When a neutral Sn vacancy in Ag2CuSnSe4 (I-4) (32-atom cell, from the pure elements) is calculated with HSE06 (remark: doubtful: it includes the strain energy of another functional's geometry), the defect formation enthalpy ΔH$_{f}$ is 5.0 eV.
When a neutral Al vacancy (11-fold site) in Ir3Al4 (R-3m) (28-atom cell) is calculated with PBEsol, the density of electronic states g(E) within roughly 0.4 eV on either side of the Fermi level is 0.408 states/eV per atom.
When Ba4MnCuSi6 (Fmm2) is calculated with LDA (remark: not the ground state), the density of electronic states g(E) within roughly 0.4 eV on either side of the Fermi level is 0.575 states/eV per atom, the spin polarization around the Fermi energy is -23.89 % and the maximum local spin moment is 3.329 μ_B.
We ran r2SCAN+D3(BJ) on a neutral missing Nb atom (next to 4 Nb and 12 V) in ZrNb$_{3}$V$_{8}$ (P3m1) (36 atoms per supercell) and found that its density of electronic states g(E) within roughly 0.4 eV on either side of the Fermi level is 1.218 states/eV per atom.
When Ti$_{2}$Nb$_{3}$N$_{5}$ (I4/mmm) is calculated with HSE06, the density of electronic states g(E) within roughly 0.2 eV on either side of the Fermi level is 0.348 states/eV per atom.
We ran PBEsol on the UMoC$_{2}$ (100) surface (Pnma) (11.2 Å thick film) and found that its surface energy σ is 3.6 J m⁻².
We ran PBEsol+DMFT on a Cu-on-Ni substitution (site 2 of 2) in kagome-staircase nickel orthovanadate (substitution level 1/6) and found that its largest lasting magnetic moment of any d shell in the paramagnetic regime is 1.826 μ_B and its largest instantaneous d-shell magnetic moment is 1.878 μ_B.
We ran r²SCAN on VNi2Ga (Fm-3m) and found that its cell volume per atom is 12 Å³/atom. In experiments on it, the volume is 12.23 Å³/atom (diffraction).